Simulation summary

| Crystal | Space group | Theory | Remark | Energy of formation [eV/atom] | lab value |
|---|---|---|---|---|---|
| Cs2ZnClI3 | Immm | rSCAN | - | -1.47 | - |
| CsY2TlTe4 | P-6m2 | LDA | doubtful: it includes the strain energy of another functional's geometry | -1.20 | - |
| BaLa2SnO6 | R-3 | WC | - | -2.89 | - |
| CsCl-type InSe | - | r²SCAN | - | -0.25 | InSe (R3m): formation enthalpy -118 kJ/mol, or -0.611 eV per atom (at 298 K) |
| KHgH3 | Pm-3m | vdW-DF3-opt2 | - | 0.02 | - |
| Hg4S3Se | P-4m2 | N12 | - | -0.11 | - |
| Cu3AgIn5 | I-4m2 | r²SCAN | - | -0.03 | - |
| SiSb4Te7 | P-3m1 | LDA | doubtful: it includes the strain energy of another functional's geometry | -0.05 | - |